First-principles data

- TiTaNb2N4 (P3m1): LDA density of electronic states g(E) within roughly 0.2 eV on either side of the Fermi level 0.268 states/eV per atom
- Au3In4Sn (P4mm): PBE+D3(BJ) E_f -0.1 eV atom⁻¹
- YInGa2O6 (P-3m1, No. 164): PBE calculated E_gap 2.0 eV
- α-Li2O, (110) plane strained biaxially by +1.2%: r²SCAN (remark: doubtful; without LO-TO splitting) highest Γ-point phonon frequency 619 1/cm [observed: unstrained Li2O (antifluorite, Fm-3m): highest zone-centre phonon = 520 cm⁻¹ (powder, Raman spectroscopy)]